First-principles data

formula & space group & functional & result & observed \\
\hline
C$_{14}$H$_{17}$N$_{3}$O$_{4}$S & P$\bar{1}$, No. 2 & r2SCAN+rVV10 & distance to the next valence band 0.28 eV & - \\
Ru$_{5}$Zr$_{4}$Mg & P4/mmm, No. 123 & DFT (r2SCAN) & permittivity at 633 nm (ε1) 5.1; permittivity at 633 nm (ε2) 19 & - \\
NaTmSe$_{2}$O$_{8}$ & P$\bar{1}$, No. 2 & r2SCAN shifted to the HSE06 gap & refractive index at 589 nm (at 14° from b) 1.73; refractive index at 589 nm (at 42° from c) 1.75; refractive index at 589 nm (at 28° from a) 1.79 & - \\
BaSi$_{2}$O$_{4}$(OH)$_{2}$·2H$_{2}$O & P2$_{1}$/c, No. 14 & DFT (r2SCAN) & elastic constant (C44) 23.8 GPa; elastic constant (C55) 27.9 GPa; elastic constant (C66) 29.2 GPa; elastic constant (C15) -0.9 GPa; elastic constant (C25) 6.8 GPa; elastic constant (C35) -2.3 GPa & - \\
Ba$_{2}$OTe & P4/nmm, No. 129 & GW (G0W0@r2SCAN) & calculated least direct gap 3.26 eV; quasiparticle weight at valence top 0.77; quasiparticle weight at conduction bottom 0.82; calculated band gap with spin-orbit coupling 3.08 eV; calculated least direct gap with spin-orbit coupling 3.08 eV & band gap = 2.93 eV (single crystal, optical absorption edge) \\
NpMgCa$_{2}$N$_{4}$ & I4/mmm, No. 139 & DFT (r2SCAN) & nearest neighbours (Np–N) 1.99 Å; nearest neighbours (Mg–N) 2.33 Å; nearest neighbours (Ca–N) 2.39 Å & - \\
RuFrF$_{6}$ & R$\bar{3}$m, No. 166 & DFT (r2SCAN) & distance to the next conduction band of its spin 0.00 eV; distance to the next valence band of its spin 0.00 eV & - \\
AlRu$_{5}$Ta$_{4}$ & P4/mmm, No. 123 & DFT (r2SCAN) & volume 15.3 Å³/atom & - \\
NiFr$_{2}$Se$_{2}$ & Immm, No. 71 & r2SCAN+rVV10 shifted to the HSE06 gap & refractive index at long wavelengths 2.35; electronic permittivity 5.52; refractive index at 589 nm 2.55; birefringence at long wavelengths 0.483; birefringence at 589 nm 0.696; onset of direct absorption at 1 per μm 2.56 eV & - \\
PtIrNiTa & I$\bar{4}$m2, No. 119 & DFT (r2SCAN) & interband ε2 (0.5 eV) 57; interband ε2 (0.75 eV) 38; interband ε2 (1 eV) 32; interband ε2 (1.25 eV) 23; interband ε2 (1.5 eV) 22; interband ε2 (2 eV) 19 & - \\
YPt2Ge & Pnma & DFT (r2SCAN) & interband ε2 (0.5 eV) 33; interband ε2 (0.75 eV) 27; interband ε2 (1 eV) 22; interband ε2 (1.25 eV) 23; interband ε2 (1.5 eV) 21; interband ε2 (2 eV) 23 & - \\
Zn$_{3}$Rh$_{4}$Ta$_{2}$ & C2/m, No. 12 & DFT (r2SCAN) & calculated band gap with spin-orbit coupling 0.00 eV & - \\
KLi3Th2Se6 & C2/m & r2SCAN+rVV10 & electron mass (along b) 0.56 m_e; electron mass (along c) 0.70 m_e; electron mass (normal to the bc plane) 16 m_e & - \\
InCdRbBr$_{6}$ & P312, No. 149 & r2SCAN+rVV10 & nearest neighbours (In–Br) 2.69 Å; nearest neighbours (Cd–Br) 2.77 Å; nearest neighbours (Rb–Br) 3.37 Å & - \\
TiCu9 & C2/m & DFT (r2SCAN) & absorption of a small sphere in water (400 to 700 nm) 13 μm²/μm³; absorption of a small sphere in water (700 to 1350 nm) 3.9 μm²/μm³ & - \\
GaInHf$_{4}$C$_{2}$ & P$\bar{6}$m2, No. 187 & DFT (r2SCAN) & plasma frequency 4.11 eV; rms Fermi velocity 6.63 ×10⁵ m/s; resistivity times mean free path 20.0 ×10⁻¹⁶ Ω m²; lowest plasma frequency 1.63 eV; highest plasma frequency 4.90 eV; resistivity times mean free path along best axis 14.4 ×10⁻¹⁶ Ω m² & - \\
CdSb4Se7 & P-3m1 & r2SCAN+rVV10 & energy of formation -0.34 eV/atom & - \\
BaGeO3 & P-1 & DFT (r2SCAN) & elastic constant (C24) 11.2 GPa; elastic constant (C25) -0.5 GPa; elastic constant (C26) 2.3 GPa; elastic constant (C34) 0.1 GPa; elastic constant (C35) 0.7 GPa; elastic constant (C36) -1.5 GPa & - \\
Li$_{6}$AtBr$_{5}$ & C2/m, No. 12 & DFT (r2SCAN) & hole mass (at 2° from [101]) 0.43 m_e; hole mass (along [10−1]) 2.4 m_e; hole mass (along b) 5.1 m_e & - \\
Os$_{2}$GdB$_{2}$ & Fddd, No. 70 & DFT (r2SCAN) & sizes of spin moments (with spin-orbit coupling, Gd) 6.97 μB; net spin moment (with spin-orbit coupling) 6.95 μB per formula unit & - \\
AlPt$_{4}$Y & Cmmm, No. 65 & DFT (r2SCAN) & energy of formation -1.07 eV/atom & - \\
RhMn$_{3}$Te$_{8}$ & R$\bar{3}$m, No. 166 & r2SCAN+rVV10 & bulk modulus 32 GPa & - \\
Cr$_{2}$CeSi$_{2}$C & P4/mmm, No. 123 & DFT (r2SCAN) & magnetisation 0.50 T; spin polarisation at Fermi level 9 % & - \\
YFe2Si2B & P4/mmm & DFT (r2SCAN) & shear modulus 82.4 GPa; Young's modulus 208 GPa; Poisson ratio 0.26; density 5.49 g/cm³; hydrostatic bulk modulus 147 GPa; universal anisotropy index 1.3 & - \\